First-principles data

| Compound | Space group | System | Method | Remark | Result | experiment |
|---|---|---|---|---|---|---|
| Y3Au2Al7 | R-3m, #166 | - | SCAN | - | electronic density of states near the Fermi level (within about 0.4 eV) 0.354 states/eV per atom | - |
| Co2TeO3Cl2 | P21/m, #11 | 2D slab, 1-layer slab | PBEsol+DMFT | - | maximum long-time d-shell magnetic moment in the paramagnetic phase 2.879 μB; largest unscreened (instantaneous) d-shell local moment 2.902 μB | - |
| CuCo2Ge2 | P2/c, #13 | In_Ge defect (9-fold site), 1 of 12 replaced | MACE-MPA-0 (machine-learned potential) | - | substitution energy E_sub 0.65 eV | - |
| Sc8Te | P-62m, #189 | (10-10) surface plane, t_film = 7.2 Å | DFT (PBEsol) | - | work function Φ 3.43 eV | - |
| In2AlAsSb2 | P1, #1 | - | TASK | - | median of the energy distribution of optical transitions 4.193 eV | - |
| Sc2BiO | P4/nmm | neutral O interstitial, 32-atom cell, from the pure elements | r2SCAN+D3(BJ)-ATM | - | E_form -3.72 eV | - |
| BaSr2O | Fd-3m, #227 | Hf_Sr defect, 1 of 16 replaced | rev-vdW-DF2 | doubtful: the moment doesn't fit the electron count, so bands are partly filled on this k-mesh | calculated gap between the highest occupied and lowest unoccupied levels 0.000 eV | - |
| In6AlP5Sb2 | R3m, #160 | Vac_Sb (q = 0) defect (next to 1 Al and 3 In), 42 atoms per supercell, pure elements as reference | TM | doubtful: it includes the strain energy of another functional's geometry | E_form 1.54 eV | - |
| wolframite-type ScTaO4 | - | (110) surface plane, t_film = 3.7 Å | MACE-MPA-0 (machine-learned potential) | - | specific surface energy 1.02 J/m^2 | - |
| Hf8FeCoZn2 | I4/mmm, #139 | - | r2SCAN meta-GGA | - | ρ_calc 12.45 g cm⁻³; nearest-neighbor distance averaged over all atoms 2.822 Å; a-axis lattice constant 4.521 Å; cell length c 21.84 Å; mean bond length at the Fe site for 8-fold coordination 2.751 Å; mean bond length at the Co site for 8-fold coordination 2.751 Å | - |
| Ca6AgGa5 | Cmmm, #65 | - | r2SCAN+rVV10 | - | electronic density of states near the Fermi level (within about 0.4 eV) 0.441 states/eV per atom | - |
| IrRhZn4Si2 | - | (11-20) film, about 8 Å thick, with Co for the outermost Ir | DFT (PBEsol) | - | work function Φ 4.86 eV | - |
| Mg2Pb3S4Se | C2/m, #12 | Mg_Pb (q = 0) defect (next to 3 S and 3 Se), 30 atoms/cell | TASK | - | calculated largest Eg near the Fermi energy 2.085 eV; calculated gap between the highest occupied and lowest unoccupied levels 2.085 eV | - |
| Rb2TeO2F4 | I4/m, #87 | - | SevenNet-l3i5 (machine-learned potential) | - | shear modulus (VRH average) 5.97 GPa; polycrystalline Young's modulus (Hill) 14.93 GPa; single-crystal elastic constant C11 15.88 GPa; single-crystal elastic constant C12 5.77 GPa; single-crystal elastic constant C13 6.41 GPa; single-crystal elastic constant C33 21.96 GPa | - |
| IrO2 | Pa-3, #205 | H_O defect, 6.25% H doping | SCAN+rVV10 | - | electronic density of states near the Fermi level (within about 0.4 eV) 0.556 states/eV per atom | - |
| MnRh2TeO8 | P2/m, #10 | He_i (q = 0) defect, 24 atoms/cell | DFT (PBEsol) | - | electronic density of states near the Fermi level (within about 0.4 eV) 0.386 states/eV per atom; spin polarization near EF 8.47 %; total spin magnetic moment of the cell 4.408 μB; maximum local spin moment 2.128 μB | - |
| Cd5SeTe4 | Imm2 | - | PET-OMat-S (machine-learned potential) | - | volume 35.0 Å³/atom | - |
| cotunnite HfO2 | Pnma | Re substituting for Hf, 1 in 8 | HSE06 hybrid DFT | doubtful: differences from other cells or methods may come from unequal k-meshes, smearings or other settings | maximum local spin moment 1.686 μB | - |
| RbKAg2Te2 | P-3m1 | - | revPBE0 | - | calculated largest Eg near the Fermi energy 1.993 eV; calculated gap between the highest occupied and lowest unoccupied levels 1.993 eV | - |
| K3LaF6 | C2/m, #12 | (010) surface plane, t_film = 10.0 Å | r2SCAN meta-GGA | - | calculated direct gap Eg,dir 6.117 eV | - |
| BaUTe4 | C2/m, #12 | - | HISS | - | calculated bandgap energy 0.00 eV | - |
| IrPtSi | F-43m, #216 | - | HISS+SOC | - | electronic density of states near the Fermi level (within about 0.2 eV) 0.230 states/eV per atom; Fermi velocity averaged over the Fermi surface 12.55 10⁵ m/s | - |
| HfS3 | P21/m | Y substituting for Hf, 1 in 8 | SCAN | doubtful: it includes the strain energy of another functional's geometry | substitution energy E_sub 0.27 eV | - |
| ZnIn6P5As2 | C2, #5 | widely separated impurity pair | DFT-LDA | doubtful: it includes the strain energy of another functional's geometry | defect pairing energy (negative when pairing is favourable) 0.050 eV | - |
| CuAuSn | F-43m, #216 | (110) surface plane, t_film = 4.3 Å | TM | - | work function Φ 4.32 eV | - |
| GaAl2P3 | Cmc21, #36 | - | rMGGAC | doubtful: the run may have ended in a false, metastable or unconverged electronic or spin state | calculated bandgap energy 2.52 eV | - |
| Mg2Nb2O7 | P-1, #2 | Vac_O (q = 0) defect (site 5 of 7), 44 atoms/cell | HSE06 hybrid DFT | - | mean outward relaxation of the nearest neighbours around the defect 0.068 Å; maximum change in position of a host atom 0.230 Å | - |
| BaSr3Pd4Te4 | C2, #5 | - | r2SCAN meta-GGA | - | calculated bandgap energy 0.35 eV | - |
| Rh5Cu | C2/m, #12 | - | WC | - | electronic density of states near the Fermi level (within about 0.2 eV) 1.611 states/eV per atom | - |
| In2Te3 | R-3c | - | DFT (PBEsol) | - | volume 31.7 Å³/atom | In2Te3 (F-43m): volume = 35.18 Å³/atom (diffraction) |
| LaScIn | P4/nmm, #129 | - | DFT (PBEsol) | - | volume 28.7 Å³/atom | - |
| Cs2NbBr2I4 | C2/m | (110) surface, 6.8 Å film | DFT (PBEsol) | - | specific surface energy 0.09 J/m^2 | - |